At the PBEsol level, UPO (No. 129) shows a magnetic moment per atom of 0.71 μB per atom.

According to r2SCAN, W4Mo3 (R-3m) (+2.4% biaxial strain in the (0001) plane, other dimensions held) has an average DOS within approximately ±0.2 eV of the Fermi level of 0.469 states/eV per atom, a strain-induced change in total energy of 36.41 meV per atom and a mean biaxial stress (tension positive) of 14.53 GPa.

At the PBEsol level, Zr4AgC2Bi (No. 187) shows a mean atomic volume of 17.5 Å^3/atom.

According to HSE06, HgMoIr2 (No. 123) has a mean atomic volume of 15.7 Å^3/atom.

At the r2SCAN+rVV10 level, TiRuBr6 (P-31m) (+0.5% biaxial strain in the (0001) plane) shows an a-axis lattice constant of 6.505 Å, a lattice parameter c of 5.979 Å, a theoretical density of 4.763 g/cm³, a mean nearest-neighbour (NN) spacing of 2.517 Å, a minimum first-shell coordination distance d_min of Ru of 2.517 Å and a d_max from Ru to its first coordination shell of 2.517 Å.

At the LDA level, Sn3Te4 (No. 166) (-0.75% biaxial strain parallel to (0001)) shows an average DOS within approximately ±0.2 eV of the Fermi level of 0.281 states/eV per atom, a strain-induced change in total energy of 0.789 meV per atom and a mean biaxial stress (tension positive) of -0.581 GPa.

At the r2SCAN level, CdIrLi2 (No. 139) (remark: doubtful) shows a mean nearest-neighbour (NN) spacing of 2.726 Å and a lattice parameter c of 7.536 Å.

At the HSE06 level, KAsS3 (No. 71) shows a formation enthalpy of -0.51 eV atom⁻¹.

According to MS-PBEl, WZnAl2 (No. 119) has an average DOS within approximately ±0.2 eV of the Fermi level of 0.128 states/eV per atom and a relative energy vs. the I4/mmm polymorph of 27.19 meV per atom.

At the LDA (VWN) level, SiSe2 (No. 164) (+1.5% biaxial strain parallel to (0001)) shows a reciprocal of the direction-averaged inverse hole effective mass of 0.379 m_0.

At the r2SCAN level, Y4RuNi3 (P4/mmm) shows a mean atomic volume of 19.2 Å^3/atom.

According to PET-MAD-S 1.6 (machine-learned potential), Ba2Ca2Au4BiSb3 (No. 8) has a formation enthalpy of -0.97 eV atom⁻¹.

At the r2SCAN+D3(BJ) level, C6H18Si2Te (No. 15) shows a computed bandgap energy of 4.33 eV.

At the MS2 level, TiPd (No. 129) (same cell size and shape as TiAu) shows an average DOS within approximately ±0.2 eV of the Fermi level of 1.184 states/eV per atom and an average Fermi velocity of 2.509 10⁵ m/s.

According to HSE06, K2CaCd2Te4 (No. 12) (same cell size and shape as K2SrCd2Te4) has a computed bandgap energy of 2.09 eV.

According to DD-r2SCANH, zinc-blende ZnSe (shear strain of +2.4% between the [110] and [001] directions) has a computed bandgap energy of 2.52 eV. As measured, unstrained ZnSe (sphalerite, F-43m) has a band gap of 2.58 eV (at Γ).

According to OFR2, FeIr3 (P63/mmc) (remark: not the ground state) has a magnetic moment per atom of 0.72 μB per atom.

According to PBEsol, Hf2PdSi2 (No. 12) has an average DOS within approximately ±0.2 eV of the Fermi level of 0.404 states/eV per atom.

According to optB88-vdW, CdO (Fm-3m) (-4.5% uniaxial strain along [001]) has a mean atomic volume of 13.3 Å^3/atom. In the lab, unstrained CdO (Fm-3m) shows a volume of 12.95 Å³/atom (diffraction).

At the PBEsol level, ZrTaMo4 (Cmmm) (+1.2% shear strain between [010] and [001]) shows an average DOS within approximately ±0.2 eV of the Fermi level of 0.538 states/eV per atom, a strain-induced change in total energy of 0.587 meV per atom and a shearing stress (τ) of 0.983 GPa.

At the PET-OMat-S (machine-learned potential) level, VIr3 (No. 139) shows a mean atomic volume of 14.1 Å^3/atom. When VIr3 (Pm-3m) is measured, the volume is 13.85 Å³/atom (diffraction).

At the HLE16 level, Mn2GeSe4 (I-42m) (-2.4% uniaxial strain along [001]) shows a magnetic moment per atom of 0.00 μB per atom.

At the rev-vdW-DF2 level, GeClBr (No. 12) shows an average electron effective mass of 0.44 m_0.

At the r2SCAN level, Sr2CuGe (No. 160) (remark: doubtful: differences from other cells or methods may come from unequal k-meshes, smearings or other settings) shows an arithmetic mean of the Voigt and Reuss shear moduli of 9.55 GPa, a polycrystalline Young's modulus (Hill) of 24.99 GPa, an elastic stiffness c11 of 53.19 GPa, an elastic stiffness c12 of 4.18 GPa, an elastic stiffness c13 of 15.78 GPa and an elastic stiffness c33 of 24.52 GPa.